With r²SCAN, we obtain for Sr4PS2Cl in #65 an atomic volume of 29 Å^3/atom.
With r²SCAN, we obtain for Y2SbO2 in I4/mmm a ΔEf of -3.0 eV atom⁻¹.
With r2SCAN+rVV10, we obtain for the potassium cobalt bromide KCoBr3 in #194 a theoretical density of 4.03 g cm⁻³, a formation energy with respect to competing phases of 22 meV atom⁻¹ and an atomization energy per atom of 3.23 eV atom⁻¹.
Calculations on the cobalt chromium sulfide CoCr5S8 in #2 with r²SCAN yield a largest atom-resolved magnetic moment of 2.68 Bohr magnetons, a μ0M of 0.00 T and an energy gain of the FM state over the most stable alternative spin configuration of -18 meV per magnetic atom.
Calculations on Fe2Se3S in #6 with r2SCAN+rVV10 yield a G-modulus of 110 GPa and a modulus of elasticity of 260 GPa.
Calculations on the chromium oxide CrO in #166 with r²SCAN yield a net magnetization of 0.0 Bohr magnetons per atom.
Calculations on Ruddlesden–Popper Sr3Fe2O5F2 with r2SCAN+U yield a net magnetization of 0.0 Bohr magnetons per atom.
Calculations on MoP2O7 in #205 with r2SCAN+U yield a theoretical density of 3.15 g cm⁻³.
With HSE06, on r2SCAN+rVV10's cells, we obtain for the rubidium potassium telluride RbKTe in #194 a dE_g/dP (HSE06) of 175 meV per GPa and a HSE06 hydrostatic gap deformation potential ∂Eg/∂ln V of -2.73 eV.
With DD-RSH-CAM with spin-orbit coupling, we obtain for ε-GaSe a calculated band-gap energy of 2.2 eV. In experiments on it, the band gap is 1.95 eV (epsilon (2H) layered polytype, optical absorption).
With HSE, we obtain for the lithium zinc oxide Li2ZnO2 in #5 a calculated band-gap energy of 4.3 eV.
Calculations on the La-Co-Pt-Al compound LaCoPtAl5 in #44 with r²SCAN yield a G-modulus of 59 GPa and a modulus of elasticity of 148 GPa.
With HSE, we obtain for the radium bismuth tantalum oxide Ra2BiTaO6 in #123 a calculated band-gap energy of 2.1 eV.
With r²SCAN, we obtain for DySeF in #129 a ΔEf of -3.2 eV atom⁻¹.
Calculations on the sodium nickel beryllium arsenide NaNi2BeAs in #139 with r2SCAN+rVV10 yield a net magnetization of 0.0 Bohr magnetons per atom.
With PBEsol+DMFT at 600 K, we obtain for Co2NbO6 in P42/mnm (double counting: following, kelvin: 600) a DMFT magnetic-ion character of the band-edge states (lesser of the two edge values, 0 if there is no gap or a broad band defines it) of 0.0 %.